Calculated properties

ZrNbN2 (P4/mmm) was studied in HSE06 (remark: without LO-TO splitting), where its highest-frequency Γ mode without LO–TO splitting equals 537 1/cm.
Within PBEsol, Ga2In3N5 (I-4m2) (remark: without LO-TO splitting) is found to have a highest-frequency Γ mode without LO–TO splitting of 629 1/cm.
Within PET-OMat-S (machine-learned potential), As3BIn3Sb (Amm2) (remark: without LO-TO splitting) is found to have a highest-frequency Γ mode without LO–TO splitting of 490 1/cm.
GaAlAsSb (P3m1) was studied in r2SCAN (remark: without LO-TO splitting), where its highest-frequency Γ mode without LO–TO splitting equals 324 1/cm.
AuCsF6Fr2 (Fm-3m) was studied in r2SCAN (remark: without LO-TO splitting), where its highest-frequency Γ mode without LO–TO splitting equals 459 1/cm.
Within r2SCAN, KORb (P4/nmm) (remark: without LO-TO splitting) is found to have a highest-frequency Γ mode without LO–TO splitting of 351 1/cm.
Within PBEsol, 4H-ZnS (P63mc) (+3.6% biaxial strain in the (0001) plane) (remark: without LO-TO splitting) is found to have a highest-frequency Γ mode without LO–TO splitting of 327 1/cm. Measurements on unstrained ZnS (F-43m) find a highest zone-centre phonon of 277.5 cm⁻¹ (16 K, Raman scattering).
Within PBEsol, MgHfPtZn (F-43m) (+1.5% biaxial strain in the (001) plane, other dimensions held) (remark: without LO-TO splitting) is found to have a highest-frequency Γ mode without LO–TO splitting of 262 1/cm.
Al4N3P (P3m1) was studied in r2SCAN (remark: without LO-TO splitting), where its highest-frequency Γ mode without LO–TO splitting equals 780 1/cm.
LuN3W (Ama2) was studied in PET-OMAD-S (machine-learned potential) (remark: without LO-TO splitting), where its highest-frequency Γ mode without LO–TO splitting equals 887 1/cm.
HHfN (F-43m) was studied in PBEsol (remark: without LO-TO splitting), where its highest-frequency Γ mode without LO–TO splitting equals 1184 1/cm.
Within PBEsol, Ca2NiPdIn4 (Amm2) (remark: without LO-TO splitting) is found to have a highest-frequency Γ mode without LO–TO splitting of 195 1/cm.
AlAs4In2Sc (R3m) (using the In2GaAlAs4 cell parameters) was studied in PET-OMAD-S (machine-learned potential) (remark: without LO-TO splitting), where its highest-frequency Γ mode without LO–TO splitting equals 368 1/cm.
Al2B2GaP5 (Cm) (+3% [010] uniaxial strain) was studied in PBEsol (remark: without LO-TO splitting), where its highest-frequency Γ mode without LO–TO splitting equals 687 1/cm.
Within PBEsol, CdO (F-43m) (at 6 GPa) (remark: without LO-TO splitting) is found to have a highest-frequency Γ mode without LO–TO splitting of 374 1/cm. In experiments on CdO (rocksalt, Fm-3m) at ambient pressure, the highest zone-centre phonon is 262 cm⁻¹ (infrared measurements).
RuTa3W2 (Cmm2) was studied in PBEsol (remark: without LO-TO splitting), where its highest-frequency Γ mode without LO–TO splitting equals 211 1/cm.
O6P2Ra (P-31m) was studied in PBEsol (remark: without LO-TO splitting), where its highest-frequency Γ mode without LO–TO splitting equals 891 1/cm.
Within PBEsol, Lu2MgO6Si (I4/m) (remark: without LO-TO splitting) is found to have a highest-frequency Γ mode without LO–TO splitting of 811 1/cm.
GaAl5SbAs5 (P3m1) was studied in GFN1-xTB (tight binding) (remark: without LO-TO splitting), where its highest-frequency Γ mode without LO–TO splitting equals 400 1/cm.
Within PBEsol, Si3Sn (Imm2) (+1.6% [001] uniaxial strain) (remark: without LO-TO splitting) is found to have a highest-frequency Γ mode without LO–TO splitting of 458 1/cm.
Mo2NiPtTi8 (I4/mmm) ((100) plane strained biaxially by -0.75%) was studied in EAM (force field) (remark: without LO-TO splitting), where its highest-frequency Γ mode without LO–TO splitting equals 300 1/cm.
CGaTa2 (R3m) was studied in PET-MAD-S 1.6 (machine-learned potential) (remark: without LO-TO splitting), where its highest-frequency Γ mode without LO–TO splitting equals 605 1/cm.
Within PBEsol, AsGeRu2Sr (I4mm) (+3% biaxial strain in (001), no Poisson relaxation) (remark: without LO-TO splitting) is found to have a highest-frequency Γ mode without LO–TO splitting of 258 1/cm.
AgFeO6Sr2 (R-3) was studied in MACE-MPA-0 (machine-learned potential) (remark: without LO-TO splitting), where its highest-frequency Γ mode without LO–TO splitting equals 424 1/cm.
Ag3La4Zn (P4/mmm) (at 4 GPa) was studied in r2SCAN (remark: without LO-TO splitting), where its highest-frequency Γ mode without LO–TO splitting equals 131 1/cm.
Within r2SCAN, In3Ga5P2As6 (R3m) (remark: without LO-TO splitting) is found to have a highest-frequency Γ mode without LO–TO splitting of 363 1/cm.
AgAlO2 (I-42d) was studied in PBEsol (remark: without LO-TO splitting), where its highest-frequency Γ mode without LO–TO splitting equals 803 1/cm. As measured, AgAlO2 (3-layer polytype, R-3m) has a highest zone-centre phonon of 711 cm⁻¹ (powder, Raman).
Within SevenNet-0 (machine-learned potential), Al8As3P4Sb (P3m1) (-1.5% [11-20] uniaxial strain) (remark: without LO-TO splitting) is found to have a highest-frequency Γ mode without LO–TO splitting of 414 1/cm.
Within PBEsol, HgSeTe3Zn3 (R3m) (at 3 GPa) (remark: without LO-TO splitting) is found to have a highest-frequency Γ mode without LO–TO splitting of 231 1/cm.
AuTa (P4/nmm) (-2.4% [100] uniaxial strain) was studied in PET-OMAD-S (machine-learned potential) (remark: without LO-TO splitting), where its highest-frequency Γ mode without LO–TO splitting equals 177 1/cm.
Within PBEsol, BiBr5Cs2IIn (P1) (remark: without LO-TO splitting) is found to have a highest-frequency Γ mode without LO–TO splitting of 144 1/cm.
Within PBEsol, Al3As2GaP2 (P3m1) (remark: without LO-TO splitting) is found to have a highest-frequency Γ mode without LO–TO splitting of 434 1/cm.